Calculated properties

marcasite-type FeSe2 (space group Pnnm) by DFT (r2SCAN) → volume 16 Å³/atom; vs observed: volume = 16.51 Å³/atom (148 K, diffraction)
ZrMo2O8 (space group Pmn21) by DFT (r2SCAN) → volume 18 Å³/atom; vs observed: volume = 17.87 Å³/atom (diffraction)
ScSeCl (space group #59) by HSE06+D3 → volume 25 Å³/atom
In3AsS2Se4 (space group Cm) by rVV10 → volume 25 Å³/atom
intermetallic MnNi7 (space group #225) by SevenNet-l3i5 (machine-learned potential) → volume 11 Å³/atom
LaBN2 (space group #166), -0.75% biaxial strain in the (10-10) plane by DFT-PBEsol → volume 16 Å³/atom; vs observed: unstrained LaBN2 (P-1): volume = 12.64 Å³/atom (diffraction)
Ta2Si3C4Ge (space group #160), at 6 GPa by DFT-PBEsol → volume 13 Å³/atom
intermetallic Co3Ni5 (space group #10) by hybrid DFT (HSE06) (remark: doubtful: the cell isn't fully relaxed) → volume 11 Å³/atom
MgC2 (magnesium carbide) (space group #136) by vdW-DF3-opt1 → volume 13 Å³/atom
Ge3Pb3C2 (space group #160) by HSE03 → volume 22 Å³/atom
Hg4SSe2Te (space group #12) by hybrid DFT (HSE06) → volume 24 Å³/atom
intermetallic MgIrAgAl (space group #216) by DFT (r2SCAN) → volume 15 Å³/atom
intermetallic V4Au (space group #87) by PET-OMAD-S (machine-learned potential) → volume 14 Å³/atom
Mn3PtAs (space group P-4m2) by hybrid DFT (HSE06) → volume 21 Å³/atom
trigonal AgC2N3 (space group #152), +2% uniaxial strain along [1-100] by DFT-PBEsol (remark: doubtful: two programs disagree under PBEsol) → volume 15 Å³/atom; vs observed: unstrained AgC2N3 (Pnma): volume = 14.53 Å³/atom (diffraction)
WC-type VN by HSEsol → volume 8 Å³/atom; vs observed: VN (Fm-3m): volume = 8.77 Å³/atom (diffraction)
CuIn3Sb2Te2 (space group #115), -3% uniaxial strain along [100] by DFT (LDA) → volume 31 Å³/atom
GaAl2P2Sb (space group I-4m2) by SCAN → volume 23 Å³/atom
Ga3AlBi3N (gallium aluminum bismuth nitride) (space group #25) by DFT (r2SCAN) → volume 24 Å³/atom
Ca2C (calcium carbide) (space group #225) by MS2 → volume 21 Å³/atom
Co4N (space group Pm-3m), -1.5% biaxial strain in the (111) plane by DFT (r2SCAN) → volume 10 Å³/atom
HfTa2Pt2S10 (hafnium tantalum platinum sulfide) (space group #12), -1.5% biaxial strain in the (100) plane by HSE06+D3(BJ) → volume 19 Å³/atom
Sr4Au4As3P (space group #44), -1.5% biaxial strain in the (001) plane by MACE-MPA-0 (machine-learned potential) → volume 26 Å³/atom
AuNO2F6 (space group #10) by HSE06+D3(BJ) → volume 14 Å³/atom
NbTiSi (niobium titanium silicide) (space group #139) by hybrid DFT (HSE06) → volume 16 Å³/atom
In2Al2P3Sb (space group #38) by DFT (LDA) → volume 24 Å³/atom
SnSi5C6 (space group #25) by DFT (r2SCAN) → volume 11 Å³/atom
Sr2H3Br (space group P-3m1) by DFT (r2SCAN) → volume 18 Å³/atom
Ga5PAs4 (space group #119) by r²SCAN+D3(BJ) → volume 22 Å³/atom
intermetallic Ba2AuAl7 (space group #115) by DFT-PBEsol → volume 23 Å³/atom
HfNbRu2N4 (space group P3m1) by DFT (r2SCAN) → volume 13 Å³/atom
In2Ga3P4Sb (space group #8) by DFT-PBEsol → volume 24 Å³/atom